Computed values

Compound; Space group; Method; r²SCAN bandgap including SOC [eV]; measured
LaKP4O12; P21; r2SCAN + spin-orbit coupling; 5.81; -
Tl3InBr4; I4/mmm; r2SCAN + spin-orbit coupling; 1.40; -
Y4O4Se3; Amm2; r2SCAN + spin-orbit coupling; 1.52; -
Rb2Ag2ZrSe3S; P1; r2SCAN + spin-orbit coupling; 2.21; -
C6H6AgNO2; P21/c; r2SCAN + spin-orbit coupling; 3.26; -
low-cristobalite GaPO4; -; r2SCAN + spin-orbit coupling; 5.36; GaPO4 (P3121): band gap = 7.1 eV
CrAg2O4; Fddd; r2SCAN + spin-orbit coupling; 0.72; CrAg2O4 (orthorhombic, Pnma): band gap = 1.69 eV (powder, 300 K, UV-vis diffuse reflectance)
UC10O2N2H10Cl4; P-1; r2SCAN + spin-orbit coupling; 2.34; -